Calculations on alpha-silicon nitride with PET-OMAD-S (machine-learned potential) yield a mean atomic volume of 10.5 A^3/atom. Experimentally, Si3N4 (P31c) has a volume of 10.49 Å³/atom (diffraction).
Calculations on NaLi2CuO2 in I4mm, No. 107 with hybrid DFT (HSE06) yield a theoretical direct gap Eg,dir of 4.520 eV.
Calculations on VOF3 in P21/c (-0.75% biaxial strain in the (010) plane) with DFT (LDA) yield a theoretical direct gap Eg,dir of 3.307 eV.
With DFT (PBEsol), we obtain for Ga3AlIn2N6 in P31m, No. 157 (-1.5% strain applied along the [1-100] axis) an effective mass of electrons of 0.14 m_0.
With MS2, we obtain for A7 antimony (-0.5% strain applied along the [11-20] axis) a mean atomic volume of 29.3 A^3/atom. Measurements on unstrained Sb (R-3m) find a volume of 30.20 Å³/atom (diffraction).
With rSCAN, we obtain for Ba2HfVO6 in P4/mmm, No. 123 (cell parameters taken from Ba2TiVO6) a magnetic moment per atom of 0.10 μB per atom.
With GFN1-xTB (tight binding), we obtain for TiSi3Ge4 in P-43m (remark: without LO-TO splitting) a maximum zone-center phonon frequency (no LO-TO splitting) of 304 cm-1.
Calculations on Na2LiSbO4 in P-6m2, No. 187 (+1% (0001) biaxial strain) with r²SCAN+D3(BJ) yield a mean atomic volume of 12.7 A^3/atom.